First-principles data

Crystal; Symmetry; observed; Functional; a-axis lattice constant [Å]
aluminate sodalite WAl6Ca4O16; No. 217; a = 9.29 Å (diffraction); rVV10; 9.432